First-principles data

WMoTe4 (P-6m2), at 4 GPa | HSE06 hybrid DFT | calculated band gap: 0.85 eV
hexagonal-diamond germanium (P6₃/mmc) | r2SCAN meta-GGA (remark: doubtful: so small a gap may close between the k-points) | calculated band gap: 0.06 eV
Zn₂HgS₃ (P3m1) | GGA-PBE | calculated band gap: 0.44 eV
calcium monoselenide (Fm3̄m), on the lattice of CaS | GGA-PBE | calculated band gap: 1.74 eV [expt.: unstrained CaSe (NaCl type, Fm-3m): band gap = 3.85 eV (single crystal, 2 K, indirect, X conduction band to Γ valence band)]
GaPb (R-3m), on the lattice of AlPb | optB86b-vdW | calculated band gap: 0.00 eV
Cs₂LiInCl₆ (Fm3̄m) | GGA-PBE | calculated band gap: 2.73 eV
PbSnSe₂ (Pmm2), on the lattice of PbSnS2 | GGA-PBE | calculated band gap: 0.00 eV
WMoSe4 (Pmma) | rev-vdW-DF2 | calculated band gap: 0.86 eV [expt.: Mo0.5W0.5Se2 (monolayer, P63/mmc): optical gap = 1.63 eV (monolayer, 12 K, photoluminescence)]